DFT results

Within GGA-PBEsol, SnPbSe2 (R-3m) (-3.6% biaxial strain in the (10-10) plane) is found to have a lowest optical phonon frequency at Γ (imaginary shown as negative) of 42.60 1/cm. Ta5NbC6 (Pmmm) was studied in rev-vdW-DF2 (remark: doubtful: it includes the strain energy of another functional's geometry), where its E_f equals -0.7 eV/atom. As measured, unstrained Al2SiO5 (Pnnm) has a volume of 10.71 Å³/atom (295 K, diffraction). Within MACE-MPA-0 (machine-learned potential), Al2SiO5 (Pnnm) (-1.5% biaxial strain in the (001) plane) is found to have a V/N of 11 Å^3/atom. Within PET-OMAD-S (machine-learned potential), Mg3Hg3S5Se (P3m1) (remark: without LO-TO splitting) is found to have a highest optical phonon frequency at Γ of 326 1/cm. Within r2SCAN meta-GGA, SiGe5N8 (Pm) (+1.5% biaxial strain in the (010) plane, other dimensions held) (remark: doubtful) is found to have a direction-averaged hole mass m_h (harmonic mean) of 3.640 m_0 and an E(ε) − E(0) of 8.161 meV atom⁻¹. Ti2SSe3 (P3m1) was studied in DFT-LDA (remark: doubtful: it includes the strain energy of another functional's geometry), where its E_f equals -1.2 eV/atom. TaVC2 (R-3m) was studied in GGA-PBE, where its DOS near E_F (about ±0.2 eV) equals 0.420 states/eV per atom and its mean carrier speed at the Fermi energy equals 4.804 10⁵ m/s. ScB2N3 (C2/m) was studied in HSE06 hybrid DFT (remark: doubtful: the step to a band edge, which was taken from another method's bands, may not hold here), where its computed bandgap energy equals 0.0 eV. Within PET-OMat-S (machine-learned potential), TiNb2N3 (C2/m) is found to have a bulk elastic modulus of 275 GPa. Within DFT-LDA, rock-salt indium(III) antimonide is found to have a DOS near E_F (about ±0.2 eV) of 0.627 states/eV per atom and a mean carrier speed at the Fermi energy of 10.13 10⁵ m/s. When CdSbS2Br (C2/m) is measured, the volume is 24.56 Å³/atom (293 K, diffraction). CdSbS2Br (C2/m) was studied in PET-MAD-S 1.6 (machine-learned potential), where its V/N equals 25 Å^3/atom. MnFe7B4 (Cmm2) (+2.4% biaxial strain in the (001) plane, other dimensions held) was studied in GGA-PBEsol, where its computed bandgap energy equals 0.0 eV. Within GGA-PBE, Co3Ni2Si10 (C2/m) (+1.2% biaxial strain in the (001) plane) is found to have a unit cell dimension a of 12.76 angstrom, a lattice parameter b of 3.846 angstrom, a c of 9.291 angstrom, a mass density of 4.857 g/cm3, a mean nearest-neighbour (NN) spacing of 2.315 angstrom and a shortest Ni nearest-neighbour distance of 2.340 angstrom. Within HSE06@PBE, BeCdSi2P4 (I-4) (at 8 GPa) is found to have a computed bandgap energy of 1.9 eV. Within GGA-PBE, GaAlO3 (R3m) (-0.8% biaxial strain in the (11-20) plane) is found to have an electron effective mass of 0.29 m_0. Within DFT-LDA, HfSi2N4 (Pm) (-3% uniaxial strain along [010]) is found to have a V/N of 12 Å^3/atom.